First-principles data

Formula & Space group & System & Method & Remark & Result & lab value \\
\hline
Be2YN2Cl & P-6m2 & - & RPBE & doubtful & hole mass (harmonic mean over directions) 1.250 m_e & - \\
ZrSi3C2Ge2 & P3m1 & - & DFT (LDA) & doubtful: it includes the strain energy of another functional's geometry & formation energy 0.08 eV/atom & - \\
In2YAl3N6 & Cm & -1% biaxial strain in the (001) plane & DFT-PBEsol & - & lattice constant a 12.22 Å; lattice constant b 3.310 Å; lattice constant c 7.902 Å; density 5.168 g/cm³; mean distance to the nearest neighbour 1.955 Å; shortest distance from Y to its first shell of neighbours 2.156 Å & - \\
rhombohedral elemental antimony & R$\bar{3}$m & -1% axial strain in the [11$\bar{2}$0] direction & MS2 & doubtful & density of states within about 0.2 eV of the Fermi level 0.120 states/eV per atom & - \\
Al1 Ga1 N2 & R$\bar{3}$m & cell parameters taken from ScAlN$_2$ & rev-vdW-DF2 & without LO-TO splitting & highest zone-center phonon frequency 589 cm-1 & - \\
Al1 Ga3 P4 & P$\bar{4}$3m & +3% (001) biaxial strain & GFN1-xTB (tight binding) & - & volume 22.9 Å³/atom & - \\
Mo1 Se4 W1 & P$\bar{6}$m2 & -0.8% (0001) biaxial strain & GW (G₀W₀@PBE) & doubtful & calculated band gap 1.15 eV & Mo0.5W0.5Se2 (monolayer, P63/mmc): optical gap 1.63 eV (monolayer, 12 K, photoluminescence) \\
Fe1 Te2 Zn1 & P$\bar{4}$m2 & under uniaxial strain of +3.6% in the [110] direction, other dimensions fixed & rev-vdW-DF2 & - & mean distance to the nearest neighbour 2.669 Å; shortest distance from Fe to its first shell of neighbours 2.669 Å; longest distance from Fe to its first shell of neighbours 2.960 Å & - \\
4H-SiC & P63mc & started as P63mc (form 1) & DFT-r2SCAN & - & formation energy -0.36 eV/atom & formation enthalpy -66.6 kJ/mol (4H) \\
Fe1 Ge2 Mn5 & Amm2 & - & DFT-PBEsol & - & net magnetic moment 1.15 μB/atom & - \\
Hf3 O8 Zr1 & I$\bar{4}$2m & -1.2% (100) biaxial strain & DFT-PBE & - & lattice constant c 10.36 Å; density 9.419 g/cm³; mean distance to the nearest neighbour 2.065 Å; shortest distance from O to its first shell of neighbours 2.062 Å; longest distance from O to its first shell of neighbours 2.079 Å; strain normal to the (100) plane 0.477 % & - \\
SnMoSe4 & P21/m & +3% shear strain between [010] and [100] & DFT (LDA) & - & density of states within about 0.4 eV of the Fermi level 0.352 states/eV per atom; energy relative to the unstrained cell 2.748 meV/atom; shear stress 1.282 GPa & - \\